DFT results

1. Cr³⁺-doped K<sub>2</sub>NaAlF<sub>6</sub> at 8 GPa: embedded-cluster CASCI(3,5) on r2SCAN orbitals ²E excitation energy 1.961 eV, ΔE<sub>Stokes</sub> of ⁴T_2 0.297 eV, emission energy 1.770 eV
2. SrMo<sub>2</sub>O<sub>5</sub>(SeO<sub>3</sub>)<sub>2</sub> (P-1): evGW0 calculated energy gap 4.94 eV
3. Au<sub>2</sub>Be intermetallic (I4/mcm): PBE average volume per atom 14.7 Å³ per atom
4. AlP doped to 10^16.4 cm⁻³ with cadmium, grown at 550 °C in 10^−3.5 bar of hydrogen with the anion chemical potential a fraction 0.8 of the way from the anion-poor to the anion-rich limit, and subsequently annealed at 350 °C: our DFT code (r2SCAN) (remark: an upper limit) log10 of the compensating charge density in cm⁻³ 12
5. copper tin sulfide Cu<sub>7</sub>Sn<sub>2</sub>S<sub>8</sub> (F-43m): r2SCAN average volume per atom 18.9 Å³ per atom
6. Ba3PN (Pnma): r2SCAN+rVV10 average volume per atom 28.7 Å³ per atom
7. crystal of WSe<sub>2</sub> grown at anion share 0.7 and a temperature of 480 °C, with niobium doping of 10^20.3 per cm³: VASP (PBEsol with hybrid band edges) (remark: an upper limit) log10 of the compensating charge density in cm⁻³ 12
8. barium chromium oxide Ba<sub>2</sub>CrO<sub>4</sub> (Pnma): r2SCAN+U average volume per atom 16.9 Å³ per atom; vs lab value: Ba2CrO4 (Pna21): volume = 16.76 Å³/atom (diffraction)